Within PBE+rVV10L, the (10-10) face of wurtzite aluminum nitride (10.8 Å film) is found to have an electron affinity of 3.2 eV. When AlN (P63mc) is measured, the electron affinity is 1.9 eV.

A neutral As-on-Na antisite in NaZnAs in P4/nmm (24-atom cell, from the pure elements) was studied in DFT (r2SCAN), where its defect formation energy equals 2.6 eV.

A sheet of WMoS4 in Pm (1 layer) was studied in DFT-LDA, where its calculated smallest direct gap equals 1.799 eV. As measured, bulk Mo0.5W0.5S2 (alloy, 2H, P63/mmc) has a smallest direct gap of 1.94 eV (80 K, reflectance spectroscopy).

The (001) face of MoFe2B4 in Immm, orthorhombic (6.3 Å film) was studied in DFT (r2SCAN) (remark: doubtful: it includes the strain energy of another functional's geometry), where its surface energy equals 2.1 J/m2.